Calculated properties

r²SCAN+rVV10 run on Ba1 Ge1 Mn1 (space group P4/nmm), biaxially strained by -3% in the (100) plane finished: density of states N(E) averaged over approximately E_F ± 0.2 eV = 0.589 states/eV per atom, spin polarization around the Fermi energy = -3.93 %, highest spin moment of any atom = 4.069 μB, energy difference ΔE with respect to the unstrained lattice = 9.962 meV/atom, average in-plane stress (σ_xx + σ_yy)/2 (tensile > 0) = -1.761 GPa; vs lab value: unstrained Ba1 Ge1 Mn1 (P4/nmm): ordered moment 3.7 μB (for Mn, by neutron diffraction)
mBEEF run on eta-Ti₃N₂ finished: density of states N(E) averaged over approximately E_F ± 0.2 eV = 0.358 states/eV per atom
r²SCAN+D3(BJ)-ATM+SOC run on MgYIr2Ga2 (space group P-3m1), +1% biaxial strain in the (0001) plane finished: density of states N(E) averaged over approximately E_F ± 0.2 eV = 0.237 states/eV per atom, energy difference ΔE with respect to the unstrained lattice = 3.412 meV/atom, average in-plane stress (σ_xx + σ_yy)/2 (tensile > 0) = 2.935 GPa
WC run on orthorhombic chromium monoboride, applied [100]–[010] shear of +3.6% finished: density of states N(E) averaged over approximately E_F ± 0.2 eV = 0.674 states/eV per atom, average v_F = 3.384 10⁵ m/s